Calculated properties

With DFT (PBEsol), we obtain for Sn2Ge5Si (space group Pm) a formation energy of 0.06 eV per atom.
Calculations on Mg₂Zn₄S₃Te₃ (space group Cm, no. 8) with r2SCAN+rVV10+SOC (remark: doubtful: it includes the strain energy of another functional's geometry) yield a formation energy of -0.88 eV per atom.
With DFT (PBEsol), we obtain for LaRhSn (space group P-62m) a formation energy of -0.90 eV per atom.
Calculations on MnNiSe2 (space group R3m) with SevenNet-l3i5 (machine-learned potential) (remark: doubtful: it includes the strain energy of another functional's geometry) yield a formation energy of -0.24 eV per atom.
With MACE-MPA-0 (machine-learned potential), we obtain for BPSO₃ (space group P1, no. 1) a formation energy of -1.82 eV per atom.
Calculations on WHfMo₂Se₈ (space group Pmm2, no. 25) with PBE+D3(BJ) yield a formation energy of -0.71 eV per atom.
Calculations on MgAl₇ (space group P6̄m2, no. 187) with MACE-MPA-0 (machine-learned potential) yield a formation energy of 0.03 eV per atom.
With PET-OMat-S (machine-learned potential), we obtain for Ti₂Co₃Al₃ (space group R3m, no. 160) a formation energy of 0.03 eV per atom.
With DFT (PBEsol), we obtain for argutite (GeO₂) a formation energy of -1.76 eV per atom. In the lab, it shows a formation enthalpy of -580 kJ/mol (α, tetragonal).
Calculations on α-quartz SiO2 (space group P3221) with DFT (LDA) yield a formation energy of -3.02 eV per atom. Experimentally, it has a formation enthalpy of -910.9 kJ/mol, or -3.147 eV/atom (298 K, Kubaschewski thermochemical tables).
Calculations on Fe₄HfMnO₈ (space group F4̄3m, no. 216) with DFT (PBEsol) (remark: not the ground state) yield a formation energy of -1.60 eV per atom.
With DFT (r2SCAN), we obtain for ordered InAs₀.₇₅P₀.₂₅ (space group P4̄3m, no. 215) a formation energy of -0.38 eV per atom.
Calculations on SnSiGe₂O₈ (space group P2/m, no. 10) with SevenNet-0 (machine-learned potential) yield a formation energy of -1.85 eV per atom.
With r2SCAN+D3(BJ), we obtain for W3MoS4TeSe3 (space group Pm) a formation energy of -0.74 eV per atom.
Calculations on SnGeSi4 (space group Cm) with DFT (r2SCAN) yield a formation energy of 0.18 eV per atom.
With DFT (PBE), we obtain for MoReS2Te2 (space group Imm2) a formation energy of -0.48 eV per atom.
With DFT (LDA), we obtain for ordered Zr₀.₅Ti₀.₅Si₂ (space group F222, no. 22) (remark: doubtful: it includes the strain energy of another functional's geometry) a formation energy of -0.59 eV per atom.
Calculations on Na₈MgIn₃Pb₄ (space group P6̄m2, no. 187) with DFT (PBE) yield a formation energy of -0.12 eV per atom.
Calculations on Ti6BSi2 (space group P-62m) with DFT (PBEsol) yield a formation energy of -0.71 eV per atom.
With DFT (PBE), we obtain for Y₃TaO₇ (space group Cmcm, no. 63) a formation energy of -3.44 eV per atom.
Calculations on Mg₂Zn (space group I4/mmm, no. 139) with DFT (PBE) yield a formation energy of -0.05 eV per atom.
Calculations on ZrOs₂ (space group P6₃/mmc, no. 194) with DFT (r2SCAN) yield a formation energy of -0.45 eV per atom.
Calculations on B20 NiSi (space group P2₁3, no. 198) with DFT (PBEsol) yield a formation energy of -0.49 eV per atom. In experiments on NiSi (Pnma), the formation enthalpy is -85.772 kJ/mol.
Calculations on ScNiSi (space group Pnma, no. 62) with DFT (PBE) yield a formation energy of -0.89 eV per atom.